First-principles data

At the DFT (r2SCAN) level, Au3TaSe2Te2 (Cmm2) (remark: without LO-TO splitting) shows a maximum zone-center phonon frequency (no LO-TO splitting) of 245 1/cm.
At the DFT-PBEsol level, CdHg4Se4Te (Imm2) (remark: without LO-TO splitting) shows a maximum zone-center phonon frequency (no LO-TO splitting) of 174 1/cm.
At the r2SCAN+D3(BJ) level, ε-indium monoselenide (under uniaxial strain of +1% in the [11-20] direction) (remark: without LO-TO splitting) shows a maximum zone-center phonon frequency (no LO-TO splitting) of 227 1/cm. As measured, unstrained InSe (P-6m2) has a highest zone-centre phonon of 226 cm⁻¹ (Raman scattering).
At the DFT-PBEsol level, tetra-auricupride (AuCu) (remark: without LO-TO splitting) shows a maximum zone-center phonon frequency (no LO-TO splitting) of 202 1/cm.
According to r2SCAN+rVV10, TlHSe (Pm) (remark: without LO-TO splitting) has a maximum zone-center phonon frequency (no LO-TO splitting) of 2313 1/cm.
According to DFT (r2SCAN), YAgSn2S4 (P2/m) (-1% uniaxial strain along [001]) (remark: without LO-TO splitting) has a maximum zone-center phonon frequency (no LO-TO splitting) of 281 1/cm.
According to rVV10, AsCl2Br (P1) (under an applied pressure of 2 GPa) (remark: without LO-TO splitting) has a maximum zone-center phonon frequency (no LO-TO splitting) of 315 1/cm.
At the SevenNet-0 (machine-learned potential) level, HfNi5 (Cmmm) (remark: without LO-TO splitting) shows a maximum zone-center phonon frequency (no LO-TO splitting) of 252 1/cm.